First-principles data

Within HSE06 fit to orders, inverse spinel nickel ferrite (Imma, orthorhombic) (transition: Curie) is found to have a mean-field Curie temperature by the fit to orders in HSE06 of 882 K, a Curie-Weiss temperature by the fit to orders in HSE06 of -859 K, a magnon bandwidth by the fit to orders in HSE06 of 118 meV and a spin-wave stiffness by the fit to orders in HSE06 of 1204 meV Å².
the Cs₂ZnSnTe₄(301) surface (I4̄2m, tetragonal) was studied in r2SCAN meta-GGA, where its surface energy equals 0.24 J/m².
ThPd₂Zn₉ (I4₁/amd, tetragonal) was studied in r2SCAN meta-GGA, where its volume equals 15.8 Å³ per atom.
Within r2SCAN meta-GGA, Ca3PdCu (R3) is found to have a formation energy of -0.35 eV per atom.
Ag in an interstitial position (Agᵢ) in ZnIn₂GeN₄ (I4̄2m, tetragonal) was studied in r2SCAN meta-GGA (remark: may include the filling of a band, with the framework broken), where its binding energy of one added Ag atom equals -3.77 eV.
Within r2SCAN meta-GGA, Cu₂B₂Se₃S (C2, monoclinic) is found to have an electronic permittivity by r2SCAN of 8.61.
Within r2SCAN meta-GGA, KLaSiS₄ (P2₁, monoclinic) is found to have a net magnetic moment of 0.00 μB per atom.
Within r2SCAN meta-GGA, NbCoAs (Pnma, orthorhombic) is found to have a volume of 13.9 Å³ per atom.
PtGe₄ (Ccce, orthorhombic) was studied in r2SCAN meta-GGA, where its density equals 9.07 g/cm³, its energy above competing phases equals 163 meV/atom, its cohesive energy equals 4.28 eV/atom and its states at Fermi level equals 0.16 per eV per atom.
Within r2SCAN meta-GGA, alpha-BaCu₂Se₂ is found to have a bulk modulus of 63 GPa.
Within r2SCAN meta-GGA, Pt2Si (P-62m) is found to have a volume of 14.6 Å³ per atom. When Pt2Si (I4/mmm) is measured, the volume is 15.49 Å³/atom (diffraction).
Within r2SCAN+rVV10, the strontium tantalum oxynitride(110) surface (P4/mmm, tetragonal) is found to have a surface energy of 1.46 J/m².